DFT results

Within AM05, CsAu (space group Pm-3m) is found to have a bulk modulus of 14 GPa. YPd2Sn (space group Fm-3m) was studied in PBEsol, where its bulk modulus equals 125 GPa. Within PBEsol, In₂AlP₂As (space group I4̄m2) is found to have a bulk modulus of 69 GPa. half-Heusler NbRuSb was studied in PET-OMAD-S (machine-learned potential), where its bulk modulus equals 167 GPa. rock-salt titanium carbide (space group Fm3̄m) (external pressure of 3 GPa) was studied in PET-OMAD-S (machine-learned potential), where its bulk modulus equals 291 GPa. In the lab, TiC (Fm-3m) at ambient pressure shows a bulk modulus of 240 GPa. Within PBE, zinc-blende aluminum arsenide is found to have a bulk modulus of 67 GPa. In the lab, AlAs (F-43m) shows a bulk modulus of 74 GPa (X-ray diffraction in a diamond anvil cell). MoCoNiCu (space group I4̄m2) was studied in PET-OMat-S (machine-learned potential), where its bulk modulus equals 213 GPa. Within PBE, fcc iridium is found to have a bulk modulus of 361 GPa. Experimentally, it has a bulk modulus of 371 GPa (fcc, 298 K, annealed). Pd₂AuAgSn (space group P3m1) was studied in PET-MAD-S 1.6 (machine-learned potential), where its bulk modulus equals 108 GPa. Within PBEsol, Mg3ZnTe4 (space group P-43m) is found to have a bulk modulus of 40 GPa. ordered Sc₀.₂₅Ga₀.₂₅Al₀.₅N (space group P4̄2m) was studied in PBEsol, where its bulk modulus equals 180 GPa. Within PBEsol, wurtzite indium nitride is found to have a bulk modulus of 135 GPa. When it is measured, the bulk modulus is 139 GPa (wurtzite, X-ray).